Computed values

When Sr4Au [Pm-3m, cubic] is calculated with DFT (r2SCAN), the incompressibility is 19 GPa.
When Rb2WBr2Cl4 [I4/mmm] is calculated with r2SCAN+U+rVV10, the incompressibility is 18 GPa.
We ran DFT (r2SCAN) on NaCu4As2 [R-3m, rhombohedral] and found that its incompressibility is 62 GPa.
We ran DFT (r2SCAN) on SrCaB5O9Cl·H2O [P1, triclinic] and found that its incompressibility is 85 GPa.
We ran DFT (r2SCAN) on MoNiP2 [P63/mmc] and found that its incompressibility is 200 GPa.
We ran DFT (r2SCAN) on Nb3Zn2N [P4132, cubic] and found that its incompressibility is 204 GPa.
When Hf5FeRu4 [P4/mmm, tetragonal] is calculated with DFT (r2SCAN), the incompressibility is 199 GPa.
We ran r2SCAN+U on VWO4 [P-1, triclinic] and found that its incompressibility is 220 GPa.
We ran DFT (r2SCAN) on rubidium difluorophosphate (RbPO2F2) [Pnma, orthorhombic] and found that its incompressibility is 19 GPa.
When K3PbIrO6 [R-3c, rhombohedral] is calculated with DFT (r2SCAN), the incompressibility is 51 GPa.
We ran DFT (r2SCAN) on gold(I) sulfide (Au2S) [Pn-3m, cubic] and found that its incompressibility is 78 GPa. Measurements on it find a bulk modulus of 16.4 GPa (cubic cuprite-type, powder, 300 K, diamond-anvil cell synchrotron XRD).
When C12H26N6O8 [P-1] is calculated with r2SCAN+rVV10, the incompressibility is 26 GPa.